With HISS, we obtain for LiZn2ScSe4 (space group I-42m) (on the lattice of LiZn2GaSe4) a calculated minimum direct band gap of 3.757 eV.

With DD-RSH-CAM, we obtain for rhombohedral AlIn2ScN4 (space group R3m, no. 160) a calculated minimum direct band gap of 2.892 eV.

Calculations on KRb2InF4 (space group Pm) with TASK yield a calculated minimum direct band gap of 5.320 eV.

Calculations on Hg2Zn3Se4Te (space group R3m) (at 4 GPa) with DFT-HSE06 yield a calculated minimum direct band gap of 0.755 eV.

With HISS, we obtain for orthorhombic WHfO5 (space group Amm2, no. 38) a calculated minimum direct band gap of 2.076 eV.

With DFT-HSE06, we obtain for Mg4ZnSe5 (space group R3m) a calculated minimum direct band gap of 3.023 eV.

Calculations on rhombohedral BaSnO3 (barium metastannate) (space group R-3, no. 148) with DD-r2SCANH yield a calculated minimum direct band gap of 6.064 eV. In the lab, BaSnO3 (cubic perovskite, Pm-3m) shows a smallest direct gap of 3.57 eV (single crystal, 300 K, STEM-EELS).

Calculations on cinnabar cadmium(II) telluride (-1.2% biaxial strain parallel to (10-10)) with r2SCANh yield a calculated minimum direct band gap of 1.184 eV. In the lab, unstrained CdTe (cubic, F-43m) shows a band gap of 1.45 eV.

Calculations on Ga2Al4PNAs4 (space group Cm) (+3% shear strain between [001] and [010]) with DSH yield a calculated minimum direct band gap of 1.149 eV.

Calculations on wurtzite zinc monosulfide with PBEsol+D3 yield a calculated minimum direct band gap of 2.547 eV. Measurements on it find a band gap of 3.91 eV (2H, 2 K, gap at Gamma).

Calculations on tetragonal Zn3BeTe4 (space group P-4m2, no. 115) (-1.2% biaxial strain parallel to (100)) with DFT-HSE06 yield a calculated minimum direct band gap of 2.613 eV.

Calculations on tetragonal ZnCu2I4 (space group I-42m, no. 121) (ε_[100] = -1%, uniaxial) with DFT-PBEsol yield a calculated minimum direct band gap of 1.641 eV. Experimentally, ZnCu2I4 (I-42m) has a band gap of 3.1 eV (film, optical absorption).

Calculations on rhombohedral AlLaPAs (space group R3m, no. 160) (in the TlAlPAs lattice) with sX-LDA yield a calculated minimum direct band gap of 1.552 eV.

With DFT-HSE06, we obtain for Ru4GeSi3 (space group R3) a calculated minimum direct band gap of 0.805 eV.

Calculations on monoclinic Mg2SrCs2S4 (space group C2/m, no. 12) (-0.8% biaxial strain parallel to (001)) with DFT-HSE06 yield a calculated minimum direct band gap of 3.765 eV, an E_strained − E_unstrained of 0.765 meV atom⁻¹ and a mean in-plane stress (negative in compression) of -0.518 GPa.

Calculations on cubic ordered Rb0.5K0.5Br (space group Fm-3m, no. 225) (in the RbKCl2 lattice) with revPBE0 yield a calculated minimum direct band gap of 6.574 eV.